Within PET-OMAD-S (machine-learned potential), Fe2Si3 [P-4c2] (+0.75% isotropic strain within the (001) plane) is found to have a ΔE vs. the undeformed cell of 1.647 meV atom⁻¹ and a mean in-plane stress σ_∥ (positive = tensile) of 2.985 GPa. Within GGA-PBEsol, Ga4PAs3 [Amm2] (constrained to the In4PAs3 lattice) is found to have a compression modulus of 20 GPa. Within GGA-PBE, zincblende aluminum phosphide [F-43m] is found to have a formation energy of -0.64 eV per atom. Experimentally, it has a formation enthalpy of -39.8 kcal/mol (298 K). WFeCo2P2 [Pmc21] (-1.5% biaxial strain in the (001) plane) was studied in MACE-MPA-0 (machine-learned potential), where its ΔE vs. the undeformed cell equals 6.099 meV atom⁻¹ and its mean in-plane stress σ_∥ (positive = tensile) equals -5.816 GPa. alpha-quartz SiO2 [P3221] (-1.2% biaxial strain in the (0001) plane) was studied in GGA-PBEsol, where its volume equals 11.8 A^3/atom. In experiments on unstrained SiO2 (P3121), the volume is 12.58 Å³/atom (diffraction). Within GGA-PBE, lithium chromate [Cmcm] is found to have a theoretical E_g of 2.38 eV. Si2GeSn [P-4m2] (+2% isotropic strain within the (001) plane) was studied in PET-MAD-S 1.6 (machine-learned potential), where its minimum optical phonon frequency ω_min at the Γ point (imaginary modes negative) equals 90.75 cm⁻¹. HfTi3O8 [P2] (+2% isotropic strain within the (001) plane) was studied in r²SCAN (remark: doubtful), where its m_e* equals 3.35 m_0. Within r²SCAN, Hf2WMo3N6 [P3m1] (ε_[0001] = +1.6%, uniaxial) is found to have a lattice parameter a of 2.912 Å, a c lattice constant of 17.45 Å, a density ρ of 11.83 g/cm³, a nearest-neighbor distance averaged over all atoms of 2.211 Å, a shortest center-to-vertex distance in the W coordination polyhedron of 2.200 Å and a longest W bond length in the first coordination shell of 2.206 Å. NaLiS2 [P3m1] (-1.5% isotropic strain within the (0001) plane) was studied in GGA-PBEsol, where its volume equals 18.5 A^3/atom. Within optB86b-vdW, γ-sodium ferrite (P41212 starting geometry) (remark: not the ground state; doubtful: it includes the strain energy of another functional's geometry) is found to have a formation energy of -1.46 eV per atom. Experimentally, Na2Fe2O4 (phase not stated) has a formation enthalpy of -1330.5 kJ/mol (298 K). Within SCAN, Ni4InBi [P-6m2] (remark: doubtful: it includes the strain energy of another functional's geometry) is found to have a formation energy of 0.16 eV per atom. Within GGA-PBEsol, Ti4NbN5 [R-3m] (ε_[0001] = +0.8%, uniaxial) is found to have a volume of 9.6 A^3/atom. Within GGA-PBEsol, cubic perovskite cesium magnesium fluoride is found to have a lattice parameter a of 4.174 Å, a density ρ of 4.892 g/cm³, a nearest-neighbor distance averaged over all atoms of 2.260 Å, a shortest center-to-vertex distance in the Cs coordination polyhedron of 2.951 Å and a longest Cs bond length in the first coordination shell of 2.951 Å. Within GGA-PBEsol, RuMoNiSi6 [I4mm] (4.5 GPa) is found to have a volume of 14.0 A^3/atom. zincblende boron phosphide was studied in PBE+D2, where its volume equals 11.5 A^3/atom. In the lab, it shows a volume of 11.77 Å³/atom (diffraction). Within GGA-PBE, Y2Ru2GeSi [Pmn2_1] is found to have a lattice parameter a of 4.365 Å, a cell parameter along the b axis of 7.032 Å, a c lattice constant of 7.210 Å, a density ρ of 7.213 g/cm³ and a nearest-neighbor distance averaged over all atoms of 2.642 Å. Within GGA-PBE, Ga5AlP4As2 [P3m1] is found to have a compression modulus of 65 GPa. Within PBE+D3(BJ), edgarbaileyite (Hg6Si2O7) (ε_[100] = -0.8%, uniaxial) is found to have a reciprocal of the direction-averaged inverse hole effective mass of 0.758 m_0, a ΔE vs. the undeformed cell of 0.501 meV atom⁻¹ and a stress along the uniaxial loading direction (positive for tension) of -1.113 GPa. HfZrTiN3 [Imm2] (+1.5% [100] uniaxial strain, lateral dimensions fixed) was studied in AM05, where its near-Fermi-level density of states (DOS, window half-width ≈ 0.2 eV) equals 0.381 states/eV per atom. Within GGA-PBEsol, Sr3P4 [Fdd2] (ε_[001] = +3%, uniaxial) is found to have a longest P bond length in the first coordination shell of 2.296 Å and an average Poisson strain of -0.683 %. CuBiPCl [P3m1] was studied in HSEsol, where its theoretical E_g equals 1.25 eV. BST50 [P4mm] (ε_[100] = +2.4%, uniaxial) was studied in PET-OMAD-S (machine-learned potential), where its ΔE vs. the undeformed cell equals 4.836 meV atom⁻¹ and its stress along the uniaxial loading direction (positive for tension) equals 5.265 GPa. Within GFN1-xTB (tight binding), Al2PAs [Ima2] is found to have a compression modulus of 69 GPa. VMoSe3Te [P3m1] was studied in PBE+D3(BJ), where its net magnetic moment μ equals 0.14 μ_B/atom. Within LAK, ScBiAl2O6 [I-42m] (on the lattice of ScLuAl2O6) is found to have a theoretical minimum direct band gap of 3.660 eV. HfTaNbC3 [P3m1] was studied in PET-OMat-S (machine-learned potential), where its volume equals 11.7 A^3/atom. Within MACE-MPA-0 (machine-learned potential), YPbPS [P4/mmm] is found to have a volume of 24.8 A^3/atom. Within AM05, Li6CoMnN4 [I222] (-1.5% isotropic strain within the (001) plane) (remark: doubtful) is found to have a theoretical E_g of 0.00 eV. Within GGA-PBE, VPtSi [F-43m] (on the lattice of VCoSi) is found to have a near-Fermi-level density of states (DOS, window half-width ≈ 0.2 eV) of 0.716 states/eV per atom, an average Fermi velocity of 2.425 10⁵ m/s, a spin polarisation in the vicinity of the Fermi level of 45.46 % and a maximum spin magnetic moment on a single atom of 0.666 μ_B. Sn2CSi5 [Cmm2] (1 GPa) was studied in PBE0 (remark: doubtful: the k-points may have missed a band edge, or a crossing of bands), where its theoretical minimum direct band gap equals 0.419 eV. cubic perovskite potassium nickel trifluoride [Pm-3m] (+3% isotropic strain within the (001) plane) was studied in SevenNet-l3i5 (machine-learned potential), where its volume equals 14.1 A^3/atom.